Volume, by material and method

C9H10ClNO3 (Cc)
- calculated, r2SCAN+rVV10: 9.23 Å³/atom
- experiment: 9.85 Å³/atom (293 K, diffraction)

K3NaTh2O6 (C2/c)
- calculated, r2SCAN: 17.78 Å³/atom
- experiment: 17.76 Å³/atom (diffraction)

BaTi2O5 (C2/m)
- calculated, SevenNet-l3i5 (machine-learned potential): 13.15 Å³/atom
- calculated, r2SCAN: 12.75 Å³/atom
- calculated, PBE: 13.06 Å³/atom
- experiment: 12.68 Å³/atom (diffraction)

C6H10N6O4 (P-1)
- calculated, r2SCAN+rVV10: 8.47 Å³/atom
- experiment: 9.12 Å³/atom (298 K, diffraction)
- experiment: 9.09 Å³/atom (293 K, diffraction)

CsMgPO4·6H2O (P63mc)
- calculated, r2SCAN+rVV10: 9.63 Å³/atom
- experiment: 9.87 Å³/atom (293 K, diffraction)
- experiment: 9.78 Å³/atom (293 K, diffraction)

C28H24N2O4S4 (P-1)
- calculated, HSE06+D3: 10.36 Å³/atom
- calculated, SevenNet-l3i5+D3(BJ) (machine-learned potential): 10.11 Å³/atom
- calculated, PET-MAD-S 1.6+D3(BJ) (machine-learned potential): 10.19 Å³/atom
- experiment: 10.78 Å³/atom (296 K, diffraction)

C6H18Cl2O6P2Pd (Cc)
- calculated, r2SCAN+rVV10: 10.19 Å³/atom
- experiment: 10.82 Å³/atom (125 K, diffraction)

Li3Gd(BO3)2 (P21/c)
- calculated, r2SCAN: 10.44 Å³/atom
- experiment: 10.52 Å³/atom (diffraction)

Cs2KAgF6 (Fm-3m)
- calculated, PBE: 20.79 Å³/atom
- calculated, r2SCAN: 19.53 Å³/atom
- calculated, PBEsol: 19.29 Å³/atom
- experiment: 19.31 Å³/atom (diffraction)

OsSb2 (Pnnm)
- calculated, PBEsol: 21.28 Å³/atom
- calculated, r2SCAN: 21.67 Å³/atom
- calculated, PBE0: 21.25 Å³/atom
- experiment: 21.26 Å³/atom (diffraction)
- experiment: 20.95 Å³/atom (diffraction)
- experiment: 21.24 Å³/atom (298 K, diffraction)

Ho7Co6Sn23 (P-3m1)
- calculated, r2SCAN: 21.97 Å³/atom
- experiment: 21.85 Å³/atom (diffraction)

K2BaMnV2O8 (P-3m1)
- calculated, PBEsol: 14.42 Å³/atom
- calculated, HSE06: 14.93 Å³/atom
- calculated, r2SCAN: 14.76 Å³/atom
- experiment: 15.02 Å³/atom (293 K, diffraction)